(100) MnMg₃O₄ surface (I4/mmm), film thickness 4.3 Å | HSE12 (remark: not the ground state) | calculated energy band gap: 2.63 eV
(010) Rh₅VTi₆ surface (Cmmm), film thickness 6.4 Å | PBEsol | calculated energy band gap: 0.00 eV
(001) Sn₂In₂Ag₅ surface (P-1), film thickness 11.2 Å | HSE06 | calculated energy band gap: 0.00 eV
(110) CuIrTi₄ surface (P4/mmm), film thickness 8.5 Å | HSE03 | calculated energy band gap: 0.00 eV
Be4B (P4/nmm), (100) surface, 10.0 Å film | BEEF-vdW | calculated energy band gap: 0.00 eV
(110) Hg₂CdSe₂Te surface (Cmc2₁), film thickness 13.2 Å | sX-LDA | calculated energy band gap: 1.17 eV
GaFe₄V₃ (Pmmm) | PBEsol+DMFT | calculated energy band gap: 0.00 eV
PdSrSb, slab model of the (11-20) surface, ~9 Å thick, indexed on the ordered crystal's axes, outermost Sb replaced by Bi | HSE06 | calculated energy band gap: 0.00 eV
Bi₂ZnSc₆ (P-62m) | r2SCAN+D3(BJ)-ATM+SOC | calculated energy band gap: 0.00 eV
(110) BiFeBa₂O₆ surface (Fm-3m), film thickness 8.7 Å | HSE06 (remark: not the ground state) | calculated energy band gap: 1.80 eV
(11-20) Ga₃Ba₂Si surface (P-6m2), film thickness 8.6 Å | PBEsol | calculated energy band gap: 0.00 eV
W3S4Te2 (Cm), sheet, 1 layer | HLE16 | calculated energy band gap: 1.40 eV
Ag₂LiKI₄ (I222) | PBE0 | calculated energy band gap: 3.34 eV
(100) RuMg₃ surface (I4/mmm), film thickness 8.2 Å | PBEsol | calculated energy band gap: 0.00 eV
(010) Zn₈Ag₂Ir surface (Immm), film thickness 10.1 Å | HSE06 | calculated energy band gap: 0.00 eV
ordered InP₀.₄As₀.₆ (I-4m2) | HSE06 | calculated energy band gap: 0.71 eV [lab value: InP0.4As0.6 (alloy, F-43m): band gap = 0.79 eV (film, 77 K, photoluminescence)]
Al₈AuCu₃Ca (C2/m) | r2SCAN | calculated energy band gap: 0.00 eV
La6IrRhO14 (C2/m) | BLYP | calculated energy band gap: 0.00 eV
(110) CoLaSrH₆ surface (F-43m), film thickness 10.3 Å | rMS-RPBEl | calculated energy band gap: 0.00 eV
PtSn₄S₈Se₂ (Cm), 2D sheet, 1-layer slab | HSE06+D3(BJ) | calculated energy band gap: 2.05 eV
MgIrP (Pnma), (100) surface, 9.5 Å film | HSE06 | calculated energy band gap: 0.00 eV
(11-20) YSiO surface (R-3m), film thickness 3.8 Å | HSE06 | calculated energy band gap: 0.73 eV
(010) AlIn₄P₂As₃ surface (Cm), film thickness 8.4 Å | HISS | calculated energy band gap: 2.12 eV
InCuRhZr (F-43m) | HSE06 | calculated energy band gap: 0.00 eV
(100) InMgCa surface (P4/nmm), film thickness 13.3 Å | HISS | calculated energy band gap: 0.00 eV
GaNi₄Pt₄, slab model of the (100) surface, ca. 8 Å thick, in the ordered crystal's own setting | PBEsol | calculated energy band gap: 0.00 eV
SrMgLaIn, (110) film, about 14 Å thick, with Hg for the outermost In | HSE06 | calculated energy band gap: 0.00 eV
TiTaCo2 (P4/mmm) | r2SCAN | calculated energy band gap: 0.00 eV
Sr2Pd4InGa (C2/c) | LDA | calculated energy band gap: 0.00 eV
Fe₂Ti₂Zr₂As₃ (Amm2) | PBEsol+DMFT | calculated energy band gap: 0.00 eV
NiRuMo₂ (I4/mmm) | HISS | calculated energy band gap: 0.00 eV
(100) Au₄BaAs₂ surface (C2/m), film thickness 8.0 Å | HSE06 | calculated energy band gap: 0.00 eV